DFT results

## B2 GaRh
PBE0 results
formation enthalpy: -0.98 eV atom⁻¹
measured: formation enthalpy = -146.4 kJ/mol (powder, high-temperature direct synthesis calorimetry)

## dolomite calcium magnesium carbonate, geometry optimized with r2SCAN
AFQMC, under hydrostatic pressure results
remark: in a supercell of 10 atoms, carried to the infinite crystal by the RPA
bulk modulus: 96 GPa
measured: bulk modulus = 94.9 GPa (dolomite, single crystal, 298 K, adiabatic)

## ZnBr<sub>2</sub> (zinc bromide) (#142)
DFT (r2SCAN) results
atomic volume: 31.3 A^3/atom
measured: volume = 29.42 Å³/atom (diffraction)

## B4C (Cm)
HSEsol results
theoretical E<sub>g</sub>^dir: 4.08 eV
measured: B4C (rhombohedral, R-3m): band gap = 2.1 eV (298 K, listed as direct)

## La5Si3 (I4/mcm)
PET-OMat (a learned potential that was trained on PBE), at its own relaxed structure and not DFT's results
atomic volume: 27.9 A^3/atom
measured: volume = 28.05 Å³/atom (diffraction)

## Ba<sub>4</sub>B<sub>11</sub>O<sub>20</sub>F (#36)
rev-vdW-DF2 results
atomic volume: 12.1 A^3/atom
measured: volume = 12.04 Å³/atom (296 K, diffraction)

## Ca<sub>4</sub>LaO(BO<sub>3</sub>)<sub>3</sub> (lanthanum calcium oxyborate) (#8)
optB86b-vdW results
G<sub>iso</sub>: 39.2 GPa
isotropic Young's modulus: 104 GPa
polycrystalline Poisson's ratio ν: 0.327
single-crystal elastic constant C11: 154 GPa
single-crystal elastic constant C12: 66.6 GPa
single-crystal elastic constant C13: 83.3 GPa

## LiF (lithium fluoride) (#225)
r2SCAN0 results
NAC-corrected ω<sub>max</sub> at Γ: 678 cm⁻¹
Γ-point LO phonon wavenumber: 678 cm⁻¹
measured: zone-centre LO phonon = 637.1 cm⁻¹ (derived from TO frequency and measured dielectric constants, Lyddane-Sachs-Teller relation)

## MAX-phase GaTi<sub>2</sub>N
r2SCAN, Reuss's bound at 300 K results
bulk modulus: 164 GPa
measured: bulk modulus = 189 GPa (anvil cell compression)

## barium-I
rev-vdW-DF2 results
bulk modulus: 9 GPa
measured: bulk modulus = 9.61 GPa (298 K)

## AlV4S8 (F-43m)
HSEsol results
formation enthalpy: -1.29 eV atom⁻¹

## tetragonal titanium beryllide
BLYP results
single-crystal elastic constant C33: 272 GPa
single-crystal elastic constant C44: 115 GPa
single-crystal elastic constant C66: 110 GPa